First-principles data

r2SCAN predicts that Cu2CdSnTeS3 (space group Cm, no. 8) has a mass density of 5.199 g/cm^3, an average nearest-neighbour interatomic distance of 2.395 Å, a unit cell dimension a of 8.129 Å, a lattice parameter b of 8.112 Å, a c of 6.899 Å and a lattice parameter β (conventional cell) of 125.2 °.
PET-OMat-S (machine-learned potential) gives Ag3PdAuSn (space group P1, no. 1) a formation energy per atom of -0.2 eV atom⁻¹.
rVV10 predicts that SbBr3 (space group P-1, no. 2) (at 4 GPa) has a mean atomic volume of 29 Å^3/atom. In experiments on SbBr3 (P212121) at ambient pressure, the volume is 34.39 Å³/atom (diffraction).
GFN1-xTB (tight binding) predicts that SiC (space group Imm2, no. 44) (at 2 GPa) has a lowest ω_opt(Γ) (< 0 if imaginary) of 293.3 cm-1.
rev-vdW-DF2 gives MgAs2O6 (space group P-31m, no. 162) (remark: without LO-TO splitting) a highest-frequency Γ mode without LO–TO splitting of 712 cm-1.
PBEsol gives NbZrCN (space group Pmm2) a θ_D from elastic constants of 668.1 K.
PBEsol gives HfSiP2 (space group Pm) an incompressibility of 130 GPa.
BEEF-vdW gives BeZnGe2N4 (space group I-4, no. 82) a lowest ω_opt(Γ) (< 0 if imaginary) of 192.4 cm-1.